Computed values

orthorhombic perovskite cesium europium tribromide in Pnma / DFT (r2SCAN) / cell volume per atom 40 Å³ per atom [experimental value: volume = 40.32 Å³/atom (299 K, diffraction)]
trigonal Sr₂Bi₂Ni₃O₁₂ in P312 / DFT (r2SCAN) / maximum on-site magnetic moment 1.62 μB / saturation magnetization 0.00 T / energy of the lowest non-ferromagnetic order relative to the ferromagnetic state -2 meV per magnetic atom